Computed values

| Crystal | Space group | System | experimental value | Method | Remark | Result |
|---|---|---|---|---|---|---|
| IrNi5 | P-62m | under an applied pressure of 16 GPa | - | GGA-PBEsol | - | dilatation ΔV/V -5.514 % |
| S5TeW2Zr | Cm | - | - | r2SCAN+D3(BJ) | - | harmonic mean of the directional hole effective masses 1.679 m0 |
| OS2ScY | P4/nmm | - | - | GGA-PBEsol | - | formation energy -2.5 eV/atom |
| AsGa5P2Sb2 | I-4m2 | - | - | r²SCAN | - | average volume per atom 24 Å³/atom |
| VPt7 | Fm-3m | - | - | LAK | doubtful | net spin moment 0.1 μB per atom |
| K3SeTaTe3 | R3m | - | - | r²SCAN | without LO-TO splitting | highest optical phonon frequency at Γ 282 cm^-1 |
| Bi2Li2Th | P-3m1 | - | - | PET-OMat-S (machine-learned potential) | - | GH 22.66 GPa; Young's modulus (Voigt–Reuss–Hill average) 55.83 GPa; elastic stiffness constant C11 76.70 GPa; elastic stiffness constant C12 13.28 GPa; elastic stiffness constant C13 20.47 GPa; elastic stiffness constant C33 53.10 GPa |
| CdTe2O5 | C2/c | - | - | SevenNet-l3i5+D3(BJ) (machine-learned potential) | - | average volume per atom 16 Å³/atom |
| tantalum | Im-3m | - | volume = 18.06 Å³/atom (diffraction) | OFR2 | - | average volume per atom 18 Å³/atom |
| CsPbSb | P6_3mc | - | - | vdW-DF-C09 | without LO-TO splitting | highest optical phonon frequency at Γ 144 cm^-1 |
| Mo4NbV | P2_1/m | +1.2% equibiaxial strain in (001) | - | r²SCAN | - | d_max from Nb to its first coordination shell 3.190 Å; strain component in the direction normal to (001) -1.099 % |
| Cu2HgS2SeSiTe | Cm | uniaxially strained by +1% along [001] | - | HSE | doubtful | harmonic mean of the directional hole effective masses 0.709 m0 |
| O2PbS2SrZn2 | P3m1 | uniaxially strained by +1.2% along [11-20] | - | DD-r2SCANH | - | calculated band gap 3.7 eV |
| Zr2IClBr4 | Cm | - | - | rev-vdW-DF2 | doubtful: it relaxed to a cell whose proportions differ from the given one's by over 8% | average DOS within approximately ±0.4 eV of the Fermi level 0.611 states/eV per atom |
| Be2SSe | I-42d | - | - | HSE | - | formation energy -1.1 eV/atom |
| Ni4SbZr | F-43m | - | - | r²SCAN | - | net spin moment 0.2 μB per atom |
| Ba3O5Ti | P-43m | - | - | OFR2 | - | average volume per atom 19 Å³/atom |
| BiCsHgNa | R3m | - | - | PET-OMat-S (machine-learned potential) | - | average volume per atom 46 Å³/atom |
| Fe4MnV5 | P4/mmm | +3% equibiaxial strain in (001) | - | CHGNet 0.3.0 (machine-learned potential) | - | E_strained − E_unstrained 10.51 meV per atom; mean biaxial stress (tension positive) 4.441 GPa |
| C2MoV2 | Cmc2_1 | - | - | r²SCAN | - | reflectivity R(λ = 589 nm) 56.12 %; index of refraction at 589 nm 3.281; optical constant k at λ = 589 nm 3.403; index of refraction at 193 nm 2.417; optical constant k at λ = 193 nm 2.502 |
| Ge3Pb4Sn | Cmm2 | +3% equibiaxial strain in (100), other strain components zero | - | PET-OMat-S (machine-learned potential) | doubtful: it relaxed to a cell whose proportions differ from the given one's by over 8% | E_strained − E_unstrained 13.96 meV per atom; mean biaxial stress (tension positive) 1.986 GPa |
| CuLa2LiO2S2 | P-4m2 | - | - | HSE | - | calculated band gap 3.4 eV |
| Ge2Li2S3 | C2/m | - | - | MS2 | - | average volume per atom 20 Å³/atom |
| Mg4SSeTe2 | Aem2 | - | - | optPBE-vdW | without LO-TO splitting | highest optical phonon frequency at Γ 316 cm^-1 |
| Ag5Te2Se | C2/c | -1.2% biaxial strain in the (001) plane | - | r²SCAN | - | lattice parameter along the a axis 4.580 Å; unit cell dimension b 13.53 Å; cell length c 13.32 Å; mass per unit volume 7.032 g/cm3; mean NN distance 2.657 Å; minimum distance from Te to its nearest neighbors 2.744 Å |
| Ge3S4Te2 | P3m1 | +0.5% biaxial strain in the (0001) plane | - | rev-vdW-DF2 | - | average volume per atom 22 Å³/atom |
| N3Ti2Y | I4/mmm | +2% equibiaxial strain in (001) | - | r²SCAN | - | E_strained − E_unstrained 12.39 meV per atom; mean biaxial stress (tension positive) 8.738 GPa |
| aluminum selenide | I4_1md | - | - | r²SCAN | - | average electron effective mass 0.35 m0 |
| BiCl6MnRb | P312 | - | - | LDA | - | net spin moment 0.6 μB per atom |
| AlPSe | P2_1/m | - | - | MACE-MPA-0+D3(BJ) (machine-learned potential) | - | average volume per atom 24 Å³/atom |
| BaMn2NP | Cmcm | under an applied pressure of 5 GPa | - | GGA-PBEsol | not the ground state | d_max from N to its first coordination shell 1.793 Å; dilatation ΔV/V -3.738 % |
| Ba2Cu2Cd2Te5 | C2/m | - | - | HSE | - | elastic Debye temperature θD 166.6 K |